At the r2SCAN level, antiperovskite Sc3InC (Pm-3m) shows a mass density of 4.64 g cm⁻³, a ΔE vs. competing phases of -177 meV atom⁻¹, a cohesive energy of 5.23 eV atom⁻¹ and a N(E_F) of 0.07 per eV per atom.
According to HSE06, Cu2ZnB2S5 (Cm) has a magnetic moment of 0.0 μ_B/atom.
According to r2SCAN+D4, AuSeBr (P21/c) has a V/N of 28 Å3/atom. Experimentally, AuSeBr (Pnma) has a volume of 25.44 Å³/atom (diffraction).
At the r2SCAN level, RbCuZrS3 (Cmcm) shows an energy required to release solid S of 1.93 eV atom⁻¹ and a first-stage gravimetric sulfur release capacity of 6.4 %.
At the r2SCAN level, BaPd2P4 (#139) shows a mass density of 5.64 g cm⁻³, a ΔE vs. competing phases of 19 meV atom⁻¹, a cohesive energy of 4.16 eV atom⁻¹ and a N(E_F) of 0.24 per eV per atom.
At the r2SCAN+rVV10 level, YPS (#62) shows a ΔE_f of -1.8 eV atom⁻¹.
At the r2SCAN+U+rVV10 level, MnPt3O7 (R-3) shows a V/N of 12 Å3/atom.
At the r2SCAN level, Na3AuTe2 (#167) shows a mass density of 4.62 g cm⁻³, a ΔE vs. competing phases of -29 meV atom⁻¹ and a cohesive energy of 2.76 eV atom⁻¹.
According to r2SCAN+rVV10, CaSn2BrCl5 (Amm2) has a mass density of 3.91 g cm⁻³ and a cohesive energy of 3.57 eV atom⁻¹.
At the r2SCAN level, RbAc2GaS5 (#140) shows a ΔE_f of -1.9 eV atom⁻¹.
According to r2SCAN0, RaBa2Cl6 (#139) has a ΔE_f of -3.0 eV atom⁻¹.
According to DD-r2SCANH with spin-orbit coupling, SrAgP (#194) has a calculated E_gap of 1.0 eV.
According to PBE, LiFe2Ga4 (I4/mmm) has a ΔE_f of -0.2 eV atom⁻¹.
According to r2SCAN, KAgFeSe2 (Cccm) has a calculated direct band gap of 1.02 eV.
At the r2SCAN level, GdNi2P2 (#139) shows a ΔE_f of -1.1 eV atom⁻¹.
According to r2SCAN+rVV10, LiC3I (#2) has a V/N of 17 Å3/atom.
According to PBE, SiO2 (#216) has a mass density of 1.36 g cm⁻³, a ΔE vs. competing phases of 104 meV atom⁻¹ and a cohesive energy of 6.28 eV atom⁻¹. When SiO2 (amorphous, fused quartz fiber) is measured, the density is 2.2 g/cm³. When SiO2 (α) is measured, the cohesive energy is 6.395 eV per atom (0 K, from formation enthalpies).
At the r2SCAN+rVV10 level, (H3O)UO2(PO4) (#4) shows a mass density of 4.26 g cm⁻³, a ΔE vs. competing phases of -19 meV atom⁻¹ and a cohesive energy of 5.24 eV atom⁻¹.
According to r2SCAN+D4, Li4BiS2Cl3 (#166) has a magnetic moment of 0.0 μ_B/atom.
According to PBE, Hf2SbS4Br3 (#147) has a mass density of 4.21 g cm⁻³, a ΔE vs. competing phases of 1 meV atom⁻¹ and a cohesive energy of 4.39 eV atom⁻¹.
According to r2SCAN+U, KU2O6 (#100) has a ΔE_f of -3.2 eV atom⁻¹.
At the r2SCAN+rVV10 level, Tl2Pb2Se3 (R-3m) shows a shear modulus of 16 GPa and a Young's modulus (Y) of 42 GPa.
According to PBE, FeCr2S4 (#166) has a mass density of 3.81 g cm⁻³, a ΔE vs. competing phases of 106 meV atom⁻¹, a cohesive energy of 4.19 eV atom⁻¹ and a N(E_F) of 0.54 per eV per atom. In experiments on FeCr2S4 (daubreeite, spinel type, Fd-3m), the density is 3.866 g/cm³ (298 K, X-ray diffraction).
At the r2SCAN+U, with Gd³⁺ and U = 5 eV level, GdAg2 (#139) (U: 5, valence: 3) shows a top of the occupied 4f states (r2SCAN+U) of -8.4 eV and a bottom of the unoccupied 4f states (r2SCAN+U) of 3.4 eV.